Calculated properties

Compound	Space group	Method	Volume [Å³/atom]	expt.
rutile HfO2	P42/mnm	r2SCAN	12.4	HfO2 (P21/c): volume 11.53 Å³/atom (diffraction)